When CsZr8W44Bi8 (P4/mmm, no. 123) is calculated with r2SCAN+rVV10, the V/N is 20.3 A^3/atom.
We ran DFT-r2SCAN on Y3Ni (Pnma, no. 62) and found that its V/N is 26.7 A^3/atom.
When Bi9AuNb4W4O36 (Pm, no. 6) is calculated with DFT-r2SCAN, the V/N is 13.6 A^3/atom.
We ran DFT-HSE06 on Lu2W3O12 (Pbcn) and found that its V/N is 20.5 A^3/atom.
When Ca3N2 (C2/m, no. 12) is calculated with DFT-r2SCAN, the V/N is 17.1 A^3/atom.
We ran DFT-r2SCAN on TiTc (Pm-3m) and found that its V/N is 14.8 A^3/atom. Experimentally, it has a volume of 15.04 Å³/atom (diffraction).
When MnFe6Al (Cmmm, no. 65) is calculated with DFT-r2SCAN, the V/N is 12.0 A^3/atom.
When NaLaCo2O5 (P212121) is calculated with r2SCAN+U, the V/N is 12.7 A^3/atom.
We ran DFT-r2SCAN on TiCoZn2 (I4/mmm, no. 139) and found that its V/N is 13.3 A^3/atom.
We ran DFT-r2SCAN on Pb2(PO4)I (P2_1/c, no. 14) and found that its V/N is 20.3 A^3/atom.
When PbTi2Si2O(PO4)6 (R-3, no. 148) is calculated with r2SCAN+U+rVV10, the V/N is 14.2 A^3/atom.
We ran r2SCAN+rVV10 on GeNb2Mo2S8 (Cmce) and found that its V/N is 19.1 A^3/atom.
When TaNb2N3 (P-62m, no. 189) is calculated with DFT-r2SCAN, the V/N is 11.4 A^3/atom.
When CaAl2O4 (P21/m) is calculated with PBE0, the V/N is 10.3 A^3/atom. When CaAl2O4 (P21/c) is measured, the volume is 12.76 Å³/atom (diffraction).
When CaMgW2O8 (P-4n2, no. 118) is calculated with PBE0, the V/N is 18.1 A^3/atom.
We ran DFT-r2SCAN on ZnAl (P-6m2) and found that its V/N is 15.5 A^3/atom.
We ran DFT-r2SCAN on Rb2ZnSiTe4 (I-42m, no. 121) and found that its V/N is 34.4 A^3/atom.
When CsGdNi4Si4 (P4/mmm, no. 123) is calculated with DFT-r2SCAN, the V/N is 18.8 A^3/atom.
When BaInAsTe (P2_1/c, no. 14) is calculated with r2SCAN+rVV10, the V/N is 33.5 A^3/atom.
When GeSb2Te5 (C2/m) is calculated with r2SCAN+rVV10, the V/N is 37.1 A^3/atom.
We ran DFT-HSE06 on InGa3Sb3As (Pmn2_1, no. 31) and found that its V/N is 28.7 A^3/atom.
When CsMgVO4 (Pnma, no. 62) is calculated with DFT-r2SCAN, the V/N is 19.0 A^3/atom.
When Sb2SiO5 (Cmc2_1, no. 36) is calculated with DFT-HSE06, the V/N is 13.9 A^3/atom.
We ran r2SCAN+rVV10 on InGa2Sb3 (Cc, no. 9) and found that its V/N is 30.4 A^3/atom.
When NaCd26Se26At (F-43m, no. 216) is calculated with HSEsol, the V/N is 28.4 A^3/atom.
When CsHf6Zr3N12 (P31m) is calculated with DFT-r2SCAN, the V/N is 16.1 A^3/atom.
We ran DFT-r2SCAN on Mo7CuCd2 (C2/m, no. 12) and found that its V/N is 16.4 A^3/atom.
When MoRe7Al4 (P2/m) is calculated with DFT-r2SCAN, the V/N is 14.3 A^3/atom.
When Lu2S3 (Fddd) is calculated with DFT-r2SCAN, the V/N is 24.0 A^3/atom.
When PtBr2F2 (C2/c) is calculated with rev-vdW-DF2, the V/N is 21.2 A^3/atom.
When Be3Al2Ge3As8 (I-43m, no. 217) is calculated with DFT-PBEsol, the V/N is 20.5 A^3/atom.
When LaBi2SbS6 (P2_1/m, no. 11) is calculated with r2SCAN+rVV10, the V/N is 26.0 A^3/atom.